Simulation summary

According to PBEsol, In<sub>4</sub>CuNi in I422 (remark: doubtful) has an electronic DOS in a window of about ±0.2 eV centered on the Fermi energy of 0.439 states/eV per atom.
At the rMS-RPBEl level, Hf6PtAl2 in P-62m shows an electronic DOS in a window of about ±0.2 eV centered on the Fermi energy of 0.832 states/eV per atom.
According to r2SCAN, Fe2Pd4CuPt in Cmmm (at 16 GPa) has an electronic DOS in a window of about ±0.2 eV centered on the Fermi energy of 0.484 states/eV per atom, a near-E<sub>F</sub> spin polarization of -36.49 % and a maximum atom-resolved spin moment of 3.459 μB.
According to r2SCAN-L, NiRu<sub>2</sub>W in P4/mmm (ε_[001] = +1%, uniaxial) has an electronic DOS in a window of about ±0.2 eV centered on the Fermi energy of 0.625 states/eV per atom, an average Fermi velocity of 4.394 10⁵ m/s, an E(ε) − E(0) of 0.826 meV/atom and a tension-positive uniaxial stress of 2.206 GPa.
At the rev-vdW-DF2 level, ordered SrMgAuSi<sub>1.5</sub>Ge<sub>0.5</sub> in C2 shows an electronic DOS in a window of about ±0.2 eV centered on the Fermi energy of 0.258 states/eV per atom.
According to WC, Mo2IrZn in P4/mmm has an electronic DOS in a window of about ±0.2 eV centered on the Fermi energy of 0.883 states/eV per atom and an average Fermi velocity of 3.744 10⁵ m/s.
At the r2SCAN level, SnYLa<sub>2</sub>N in P4/mmm shows an electronic DOS in a window of about ±0.2 eV centered on the Fermi energy of 0.695 states/eV per atom, a Drude plasma energy ħω_p averaged over directions of 4.045 eV, an ω<sub>p</sub> (basal plane) of 4.000 eV, a c-axis Drude plasma frequency of 4.133 eV, a directionally averaged resistivity–mean free path product of 14.82 10⁻¹⁶ Ω m² and an in-plane ρλ product of 15.26 10⁻¹⁶ Ω m².
According to LDA, CuAgMg<sub>4</sub> in I422 has an electronic DOS in a window of about ±0.2 eV centered on the Fermi energy of 0.322 states/eV per atom.
According to PBEsol, β-Sn in I41/amd (-2% biaxial strain in the (110) plane) has an electronic DOS in a window of about ±0.2 eV centered on the Fermi energy of 0.461 states/eV per atom, an average Fermi velocity of 13.05 10⁵ m/s, a Drude plasma energy ħω_p averaged over directions of 9.325 eV, a directionally averaged resistivity–mean free path product of 8.047 10⁻¹⁶ Ω m², an E(ε) − E(0) of 7.317 meV/atom and a ⟨σ<sub>∥</sub>⟩ (tension positive) of -2.111 GPa.
At the WC level, Ru<sub>4</sub>NiCo<sub>3</sub> in Im-3m shows an electronic DOS in a window of about ±0.2 eV centered on the Fermi energy of 1.808 states/eV per atom, a near-E<sub>F</sub> spin polarization of -46.33 % and a maximum atom-resolved spin moment of 1.442 μB.
According to PBEsol, FeV<sub>2</sub> in Cmcm has an electronic DOS in a window of about ±0.2 eV centered on the Fermi energy of 1.050 states/eV per atom, an arithmetic mean of the Voigt and Reuss shear moduli of 92.47 GPa, an E<sub>VRH</sub> of 245.9 GPa, a Voigt-Reuss-Hill Poisson ratio ν<sub>VRH</sub> of 0.330, a polycrystalline longitudinal sound velocity of 7.008 km s⁻¹ and an isotropic aggregate V<sub>S</sub> of 3.531 km s⁻¹.
At the PBEsol level, ZrYBa<sub>2</sub>O<sub>6</sub> in C2/m shows an electronic DOS in a window of about ±0.2 eV centered on the Fermi energy of 1.062 states/eV per atom.
According to r2SCAN, Co3Si in P63/mmc (-1.2% uniaxial strain along [0001]) has an electronic DOS in a window of about ±0.2 eV centered on the Fermi energy of 0.910 states/eV per atom, an E(ε) − E(0) of 2.123 meV/atom and a tension-positive uniaxial stress of -5.721 GPa.
According to r2SCAN, Pd<sub>2</sub>NiTi in P4/mmm (at 6 GPa) has an electronic DOS in a window of about ±0.2 eV centered on the Fermi energy of 0.413 states/eV per atom and an average Fermi velocity of 2.384 10⁵ m/s.
At the WC level, Pt in Fm-3m (+0.5% biaxial strain in the (110) plane) shows an electronic DOS in a window of about ±0.2 eV centered on the Fermi energy of 1.792 states/eV per atom, an average Fermi velocity of 4.314 10⁵ m/s, a Drude plasma energy ħω_p averaged over directions of 8.761 eV, a directionally averaged resistivity–mean free path product of 3.475 10⁻¹⁶ Ω m², an E(ε) − E(0) of 0.846 meV/atom and a ⟨σ<sub>∥</sub>⟩ (tension positive) of 1.719 GPa. In experiments on unstrained Pt (Fm-3m), the plasma energy is 5.15 eV (Drude fit by eye to infrared optical constants).
At the r2SCAN+D3(BJ)+SOC level, PtTiS<sub>2</sub>Se<sub>2</sub> in P-3m1 shows an electronic DOS in a window of about ±0.2 eV centered on the Fermi energy of 0.273 states/eV per atom.
At the WC level, Ni<sub>2</sub>ZrSi<sub>2</sub> in I4/mmm (at 7.5 GPa) shows an electronic DOS in a window of about ±0.2 eV centered on the Fermi energy of 0.593 states/eV per atom.
At the HISS level, LaSi<sub>2</sub>Al<sub>2</sub> in I4/mmm (with the lattice vectors of LaGa<sub>2</sub>Al<sub>2</sub>) shows an electronic DOS in a window of about ±0.2 eV centered on the Fermi energy of 0.453 states/eV per atom.
At the rev-vdW-DF2 level, Hf2TiSe3Te3 in P3m1 (at 0.5 GPa) shows an electronic DOS in a window of about ±0.2 eV centered on the Fermi energy of 0.285 states/eV per atom.
At the rVV10 level, HfRuNiSi2 in I-4m2 shows an electronic DOS in a window of about ±0.2 eV centered on the Fermi energy of 0.482 states/eV per atom.
According to PBEsol, PdSrP in P6<sub>3</sub>/mmc has an electronic DOS in a window of about ±0.2 eV centered on the Fermi energy of 0.583 states/eV per atom, an arithmetic mean of the Voigt and Reuss shear moduli of 36.65 GPa, an E<sub>VRH</sub> of 95.86 GPa, an elastic stiffness constant C<sub>11</sub> of 164.2 GPa, an elastic stiffness constant C<sub>12</sub> of 95.13 GPa and an elastic stiffness constant C<sub>13</sub> of 40.93 GPa.
At the HSE06 level, Mg5PdAl in P4/mmm (on the lattice of Mg5PdIn) shows an electronic DOS in a window of about ±0.2 eV centered on the Fermi energy of 0.307 states/eV per atom.
At the LAK level, AlAgZr in P-6m2 (ε_[0001] = +0.75%, uniaxial) shows an electronic DOS in a window of about ±0.2 eV centered on the Fermi energy of 0.548 states/eV per atom, an average Fermi velocity of 4.180 10⁵ m/s, an E(ε) − E(0) of 0.221 meV/atom and a tension-positive uniaxial stress of 0.724 GPa.
At the r2SCAN level, TaVCo6 in Cmmm (remark: doubtful) shows an electronic DOS in a window of about ±0.2 eV centered on the Fermi energy of 0.908 states/eV per atom, a near-E<sub>F</sub> spin polarization of -62.34 % and a maximum atom-resolved spin moment of 1.523 μB.
According to HSE06, Co3NiMn4 in Im-3m has an electronic DOS in a window of about ±0.2 eV centered on the Fermi energy of 0.719 states/eV per atom, a near-E<sub>F</sub> spin polarization of -68.19 % and a maximum atom-resolved spin moment of 3.789 μB.
At the AM05 level, NiNa<sub>2</sub>Sr<sub>2</sub>O<sub>2</sub>Se<sub>2</sub> in I4/mmm shows an electronic DOS in a window of about ±0.2 eV centered on the Fermi energy of 0.445 states/eV per atom, a near-E<sub>F</sub> spin polarization of -67.61 % and a maximum atom-resolved spin moment of 0.695 μB.
According to r2SCAN-L, L12 Ni<sub>3</sub>Ge (+1.6% uniaxial deformation along [111], cell otherwise fixed) has an electronic DOS in a window of about ±0.2 eV centered on the Fermi energy of 0.630 states/eV per atom, an average Fermi velocity of 1.414 10⁵ m/s, an E(ε) − E(0) of 2.825 meV/atom and a tension-positive uniaxial stress of 5.156 GPa.
According to HSE12s, Al<sub>2</sub>Pt<sub>3</sub>La in P6/mmm (+6.75% shear deformation between [0001] and [11-20]) has an electronic DOS in a window of about ±0.2 eV centered on the Fermi energy of 0.307 states/eV per atom, an E(ε) − E(0) of 19.48 meV/atom and a σ<sub>shear</sub> of 5.015 GPa.
At the PBEsol level, InAu<sub>2</sub>CuSb<sub>2</sub> in P-4m2 shows an electronic DOS in a window of about ±0.2 eV centered on the Fermi energy of 0.327 states/eV per atom, a Drude plasma energy ħω_p averaged over directions of 4.632 eV, an ω<sub>p</sub> (basal plane) of 4.537 eV, a c-axis Drude plasma frequency of 4.816 eV, a directionally averaged resistivity–mean free path product of 17.88 10⁻¹⁶ Ω m² and an in-plane ρλ product of 18.31 10⁻¹⁶ Ω m².
At the r2SCAN+SOC level, ordered TiTa<sub>0.5</sub>Nb<sub>0.5</sub>C<sub>2</sub> in Pmmm shows an electronic DOS in a window of about ±0.2 eV centered on the Fermi energy of 0.289 states/eV per atom.
At the LDA level, CuPd<sub>2</sub>Zn in Fm-3m ((110) biaxial strain, ε = -0.8%) shows an electronic DOS in a window of about ±0.2 eV centered on the Fermi energy of 0.172 states/eV per atom and an average Fermi velocity of 9.605 10⁵ m/s.
According to PBEsol, InRuSc<sub>2</sub> in P4/mmm (at 1 GPa) has an electronic DOS in a window of about ±0.2 eV centered on the Fermi energy of 0.359 states/eV per atom and an average Fermi velocity of 5.748 10⁵ m/s.